DFT results

Zn2Te3O8 (C2/c)
functional: DD-r²SCANH with spin-orbit coupling
calculated energy gap: 5.7 eV
experiment: band gap 3.75 eV (single crystal, optical absorption)

BiZn24Ga23O24N24 (Cm)
functional: r2SCAN
net magnetization: 0.0 Bohr magnetons per atom

cadmium orthosilicate(01-12) (R-3)
functional: r2SCAN
remark: perhaps lowered by a distortion
surface energy σ: 0.8 J/m2

Ca2PdGa3 (Cm), neutral Pd vacancy
functional: r2SCAN
M_tot(with vacancy) − M_tot(pristine): 0.00 μB

cubic lead hafnate
functional: r2SCAN
bulk modulus B: 179 GPa
experiment: PbHfO3 (orthorhombic perovskite, Pbam): bulk modulus 142 GPa

AgCuCdGeSe4 (I-4)
functional: HSE06+D3
enthalpy of formation: -0.4 eV per atom

Mn3WO6 (R3)
functional: r²SCAN+U
shear modulus: 52 GPa
Young modulus: 140 GPa

Y2Ir3Si5 (Ibam)
functional: LDA
net magnetization: 0.0 Bohr magnetons per atom

Ni2PdTe4 (Fd-3m)
functional: r2SCAN
enthalpy of formation: -0.3 eV per atom

Sc7AsS5 (Cmcm)
functional: r²SCAN+rVV10
enthalpy of formation: -1.9 eV per atom

LaYO3 (Ibca)
functional: r2SCAN
net magnetization: 0.0 Bohr magnetons per atom

ZrSnTe (P4/nmm)
functional: r²SCAN+rVV10
average volume per atom: 24 Å3/atom

Sc2MoO6 (P42/mnm)
functional: r²SCAN+U
shear modulus: 90 GPa
Young modulus: 234 GPa

Mg7In5 (P4/mmm)
functional: r2SCAN
bulk modulus B: 47 GPa

Zn2HfO4 (C2/m)
functional: an optimally tuned hybrid with spin-orbit coupling
calculated energy gap: 5.4 eV

Ba12Ru3WO28 (P-1)
functional: r2SCAN
crystallographic density Dx: 6.00 g/cm³
formation energy with respect to competing phases: 125 meV/atom
cohesive energy Ec: 5.14 eV per atom